Calculated properties

Calculations on Tl$_3$FeCl$_5$ (I4/mcm, No. 140) with r2SCAN+U yield a net magnetization of 0.0 Bohr magnetons per atom.

With r2SCAN+D4, we obtain for LuCuSe$_2$ (P2/m, No. 10) a volume per atom of 22 Å³ per atom.

With r2SCAN meta-GGA, we obtain for EuB$_2$O$_3$F$_2$ (P31m, No. 157) (remark: the magnetic order is undecided) a maximum local magnetic moment of 6.80 μ_B, a spontaneous magnetization of 1.03 T and an energy of the lowest non-ferromagnetic order relative to the ferromagnetic state of 0.0 meV per magnetic atom.

Calculations on NdSmO3 (Cm) with r2SCAN meta-GGA (remark: 4f moments left out) yield a net magnetization of 0.0 Bohr magnetons per atom.

With r2SCAN0, we obtain for RaF2 (P4/nmm) a calculated lowest direct bandgap of 9.16 eV, a density of 7.47 g/cc and an energy above the lowest-energy combination of other phases of 56 meV atom⁻¹. In experiments on RaF2 (cubic, Fm-3m), the density is 6.7 g/cm³ (298 K).

Calculations on rock-salt RbF (Fm-3m) with r2SCAN meta-GGA yield a clamped-ion permittivity ε$_∞$ computed with the r2SCAN functional of 2.01. Measurements on RbF (Fm-3m) find an electronic permittivity of 1.93 (square of refractive index).

With HSE06 hybrid DFT, we obtain for NaTl$_2$InF$_6$ (Fm$\bar{3}$m, No. 225) a net magnetization of 0.0 Bohr magnetons per atom.

Calculations on hexagonal close-packed titanium with r2SCAN meta-GGA yield a net magnetization of 0.0 Bohr magnetons per atom.

Calculations on AgHgAsTe$_3$ (Cc, No. 9) with HSE06 hybrid DFT yield a calculated VBM–CBM gap of 1.1 eV.

With r2SCANh, we obtain for CrVO$_3$ (R$\bar{3}$, No. 148) a band gap calculated with the r2SCANh hybrid functional of 1.93 eV and a ΔE$_g$ (smallest vertical gap minus band gap, r²SCANh) of 0.06 eV.

Calculations on Hf$_2$RhAuSn$_2$ (P$\bar{4}$m2, No. 115) with r2SCAN meta-GGA yield a volume per atom of 21 Å³ per atom.

With r2SCAN meta-GGA, we obtain for potassium tetrafluoroscandate (Amm2, No. 38) a volume per atom of 17 Å³ per atom. In experiments on KScF4 (C2/m), the volume is 16.71 Å³/atom (293 K, diffraction).